First-principles data

Ca2SiO4 in P21/m / MACE-MPA-0 (machine-learned potential) / bulk modulus K 98 GPa [observed: Ca2SiO4 (P21/c): bulk modulus = 103 GPa (powder)]
Ni2In2Ge in P-3m1 / GGA-PBEsol / bulk modulus K 117 GPa
CdZn3Pb2O8 in R-3m / GGA-PBEsol / bulk modulus K 142 GPa
Ti3GaC in Pm-3m / GGA-PBEsol / bulk modulus K 166 GPa
Hf2MoNi in P4/mmm / HSE / bulk modulus K 155 GPa
Zr3Pt4Sb4 in I-42m / PET-OMAD-S (machine-learned potential) / bulk modulus K 112 GPa
Ca3PbF8 in Pm-3m / r²SCAN / bulk modulus K 87 GPa
Sr3CaZn2N3Cl3 in Cm / GGA-PBEsol / bulk modulus K 50 GPa
BaCaCd2Ag2 in P-3m1 / HSE / bulk modulus K 32 GPa
Ta2AlSn3 in Fmm2 / GGA-PBEsol / bulk modulus K 92 GPa
Al2S2BrI in Pmm2 / MACE-MPA-0+D3(BJ) (machine-learned potential) / bulk modulus K 27 GPa
Y4HfZrN6 in C2/m / MACE-MPA-0 (machine-learned potential) / bulk modulus K 185 GPa
Ti4Al3 in P6/mmm / HSE / bulk modulus K 125 GPa
Sn2PbSiO8 in Cmm2 / PET-OMAD-S (machine-learned potential) / bulk modulus K 190 GPa
Nb2RuAl3 in R-3m / GGA-PBEsol / bulk modulus K 177 GPa
YPb2NbO6 in C2/m / GGA-PBEsol / bulk modulus K 142 GPa